Compound & Space group & Case & Functional & Remark & Result & observed \\
\hline
Ga4AlAs5 & Cm & - & HSE & - & calculated maximum bandgap in the neighbourhood of the Fermi energy 1.374 eV; calculated gap between the highest occupied and lowest unoccupied levels 1.374 eV & Al0.2Ga0.8As (alloy, F-43m): band gap 1.7 eV (film, host layers of quantum well solar cell) \\
ordered Ge$_{0.5}$Si$_{0.5}$O$_{2}$ & Cmmm, #65 & point defect Al$_\text{Si}$, on 1 of 4 sublattice sites & GGA-PBEsol & - & lattice parameter a 6.122 Å; b 6.136 Å; c 2.805 Å; ⟨d⟩ from the doped site to its 6 NNs 1.881 Å; relative change in mean atomic volume 1.856 % & - \\
GeBiSbTe4 & R3m, no. 160 & - & vdW-DF & - & calculated E$_{g}$^dir 0.287 eV & GeBiSbTe4 (trigonal, R-3m): band gap 0.2 eV \\
Te & - & (0001) thin film, ca. 14 Å thick, outermost tellurium exchanged for sulfur & r²SCAN & - & average DOS within approximately ±0.2 eV of the Fermi level 0.253 states/eV per atom & - \\
SnGe & Imm2 & - & GGA-PBE & doubtful: it relaxed to a cell whose proportions differ from the given one's by over 8% & average DOS within approximately ±0.4 eV of the Fermi level 0.139 states/eV per atom & - \\
LaCuOS & P4/nmm, #129 & (1 0 0) surface plane, 4.0 Å thick layer & PBEsol+U+D3 & - & EA 2.8 eV & - \\
TaNbO$_{5}$ & P2/m, #10 & substitutional vanadium on the Ta site, on 1 of 4 sublattice sites & r²SCAN & - & ΔE$_{sub}$ 2.8 eV & - \\
PbSiGe$_{2}$ & R3m, #160 & (11$\bar{2}$0) surface plane, 12.7 Å thick layer & r2SCAN+SOC & doubtful: it includes the strain energy of another functional's geometry & E$_{surf}$ 0.7 J/m2 & - \\
YN & Fm$\bar{3}$m, #225 & (0 0 1) surface plane, 12.1 Å thick layer & GGA-PBE & doubtful: it includes the strain energy of another functional's geometry & E$_{surf}$ 0.9 J/m2 & - \\
InSe & R3m & sheet, 3 layers & HSE06@PBE & - & E$_{vac}$ − E$_{VBM}$ 5.8 eV & - \\
NbW$_{2}$S$_{4}$Se$_{2}$ & Cm, #8 & point defect I$_\text{S}$ (site 3 of 4), on 1 of 12 sublattice sites & optB88-vdW & - & average DOS within approximately ±0.4 eV of the Fermi level 0.233 states/eV per atom & - \\
Sn$_{2}$SiGe$_{3}$ & P3m1, #156 & point defect In$_\text{Sn}$ (site 2 of 2), on 1 of 8 sublattice sites & optB88-vdW & - & average DOS within approximately ±0.4 eV of the Fermi level 0.139 states/eV per atom & - \\
TaSnS$_{4}$ & P2/m, #10 & freestanding sheet, 2-layer stack & GGA-PBEsol & - & WF 5.6 eV & - \\
ordered Sc$_{0.5}$In$_{0.5}$N & P4/mmm, #123 & point defect v$_\text{N}^{0}$ (next to 4 In and 2 Sc), 32-atom supercell, elemental reference states & r²SCAN & - & energy of formation 2.4 eV & - \\
ordered Hf$_{0.5}$Zr$_{0.5}$N & C2/m, #12 & - & GGA-PBE & doubtful: it includes the strain energy of another functional's geometry & formation energy from the elements -1.8 eV atom⁻¹ & - \\
CoTi & Pm$\bar{3}$m, #221 & (1 1 0) surface plane, 12.5 Å thick layer & RPBE & doubtful & spin polarization near E$_{F}$ 28.11 %; largest single-site spin moment (m$_{max}$) 0.769 μ_B & - \\
Pd$_{2}$Ni$_{2}$SiGe$_{3}$ & Pm, #6 & point defect Mn$_\text{Ni}$ (next to 4 Ge, 4 Pd and 2 Si), with 12.5% manganese and +3% equibiaxial strain parallel to (001) in the ordered crystal's frame & GGA-PBEsol & - & average DOS within approximately ±0.4 eV of the Fermi level 0.343 states/eV per atom; spin polarization near E$_{F}$ -10.09 %; M$_{tot}$ per cell 1.688 μ_B; largest single-site spin moment (m$_{max}$) 1.889 μ_B & - \\
Sc$_{3}$AlInN$_{5}$ & P2/m, #10 & - & PET-MAD-S 1.6 (machine-learned potential) & - & v$_{t}$ (polycrystal) 5.216 km s⁻¹; Debye characteristic temperature from elastic data 773.8 K & - \\
MgCdZn$_{2}$S$_{4}$ & Amm2, #38 & - & mBJ & - & calculated maximum bandgap in the neighbourhood of the Fermi energy 3.436 eV; calculated gap between the highest occupied and lowest unoccupied levels 3.436 eV & - \\
ordered In$_{0.5}$Al$_{0.5}$P & P$\bar{4}$m2, #115 & (1 0 0) surface plane, 14.0 Å thick layer & HSE06@PBE & - & calculated E$_{g}$^dir 2.186 eV & In0.5Al0.5P (zincblende random alloy, F-43m): smallest direct gap 2.6 eV (film, low-temperature optical absorption) \\
WMoS$_{3}$O & Amm2, #38 & - & PET-MAD-S 1.6 (machine-learned potential) & - & atomic volume 16 Å³/atom & - \\
Zr2AlC MAX phase & P63/mmc & B substituting for C, 12.5% B & GGA-PBEsol & doubtful: the average over energy may be far from the value at the Fermi level itself, and can even change the other way & average DOS within approximately ±0.4 eV of the Fermi level 0.451 states/eV per atom & - \\
ordered Sc$_{0.6}$Al$_{0.4}$N & Immm, #71 & (0 0 1) surface plane, 22.8 Å thick layer & MACE-MPA-0+D3(BJ) (machine-learned potential) & - & E$_{surf}$ 3.1 J/m2 & - \\
RuNi$_{2}$Si$_{6}$ & Immm, #71 & (0 0 1) surface plane, 5.8 Å thick layer & GGA-PBEsol & - & average DOS within approximately ±0.2 eV of the Fermi level 0.478 states/eV per atom & - \\
Ga7AsSb6 & R3m & - & GGA-PBE & - & formation energy from the elements -0.2 eV atom⁻¹ & - \\
Cd$_{3}$HgZnTe$_{5}$ & Cm, #8 & - & GGA-PBEsol & - & lattice parameter a 15.01 Å; b 4.528 Å; c 11.10 Å; ρ 6.272 g/cm3; ⟨d$_{NN}$⟩ 2.738 Å; ∠(a, c) of the conventional cell 119.4 deg & - \\
CuPt-ordered GaP$_{0.5}$As$_{0.5}$ & - & (11$\bar{2}$0) surface plane, 4.0 Å thick layer & GGA-PBE & - & E$_{vac}$ − E$_{VBM}$ 5.0 eV & - \\
BiSb$_{3}$Se$_{2}$Te$_{4}$ & - & point defect v$_\text{Te}^{0}$ (site 1 of 4) in a sheet, 20-atom supercell & PBE+rVV10L & doubtful & E$_{vac}$ − E$_{VBM}$ 4.7 eV & - \\
TaPbPCl & P3m1, #156 & freestanding sheet, 2-layer stack & PBE+D3(BJ) & - & ⟨d$_{NN}$⟩ 2.541 Å; thickness between the outermost atoms 15.45 Å; mean interlayer spacing ⟨d⟩ 9.514 Å & - \\
ordered In$_{0.5}$Al$_{1.5}$O$_{3}$ & R3, #146 & point defect v$_\text{Al}^{0}$ (site 2 of 3), 40-atom supercell & PBE+D3 & - & calculated maximum bandgap in the neighbourhood of the Fermi energy 3.017 eV; calculated gap between the highest occupied and lowest unoccupied levels 0.000 eV & - \\
orthorhombic PtGe & - & (0 0 1) surface plane, 12.3 Å thick layer & GGA-PBE & doubtful & average DOS within approximately ±0.2 eV of the Fermi level 0.366 states/eV per atom & - \\
In$_{8}$N$_{7}$As & Cm, #8 & point defect Zn$_\text{In}$ (site 8 of 8), with 12.5% zinc & r²SCAN & doubtful & average DOS within approximately ±0.4 eV of the Fermi level 0.150 states/eV per atom & - \\